First-principles data

compound; symmetry; system; measured; functional; remark; result
ScIn2AlO6; P-6m2; on the lattice of ScGa2AlO6; -; DFT (PBEsol); -; mean electron effective mass 0.31 m_e
cubic calcium titanium oxide; -; -; CaTiO3 (Pnma): band gap = 3.24 eV (powder, diffuse reflectance); HSE06 hybrid DFT; -; theoretical band gap 3.24 eV
yttrium tantalate; P-4m2; at 3 GPa; -; DFT (PBEsol); doubtful; mean electron effective mass 0.65 m_e
Ta3Sn; Pm-3n; -; volume = 18.36 Å³/atom (diffraction); DFT (PBEsol); -; volume 18.2 Å³/atom
YbMg2Sb2; P-3m1; -; -; DFT (PBEsol); -; bulk modulus 45 GPa
theta-Ga2Cu; -; -; volume = 15.59 Å³/atom (diffraction); SevenNet-l3i5 (machine-learned potential); -; volume 16.8 Å³/atom
magnesium germanium nitride; R-3m; -1% biaxial strain in the (0001) plane; -; r2SCAN meta-GGA; -; "mean electronic relative permittivity 5.674; long-wavelength refractive index (mean over directions) 2.382; birefringence (extraordinary less ordinary index) -0.174"
HfVS4; P-3m1; -2.4% biaxial strain in the (0001) plane; -; rev-vdW-DF2; -; strain normal to the (0001) plane 1.091 %
B2 TiRh; Pm-3m; -; -; DFT (PBEsol); doubtful; mean Fermi velocity 3.215 10⁵ m/s
PbTiO2S; Amm2; at 8 GPa; -; DFT-LDA; -; volume 14.2 Å³/atom
SnGeSi10; Cm; -; -; SevenNet-0 (machine-learned potential); -; formation energy 0.04 eV/atom
TiSiC2; P-6m2; -; -; r2SCAN+rVV10; -; formation energy 0.18 eV/atom
tetraindium tritelluride; R-3m; -; -; DFT-LDA; -; density of states within about 0.2 eV of the Fermi level 0.473 states/eV per atom
Ge2BiSb3Te8; -; atomically thin sheet, +0.75% biaxial strain in its plane; -; PW91; doubtful; electron affinity 4.41 eV
Ta3CN2; Imm2; -; -; PET-MAD-S 1.6 (machine-learned potential); -; volume 11.7 Å³/atom
Li2ScTaTe4; P2/m; -; -; DFT (PBEsol); doubtful: it includes the strain energy of another functional's geometry; formation energy -0.80 eV/atom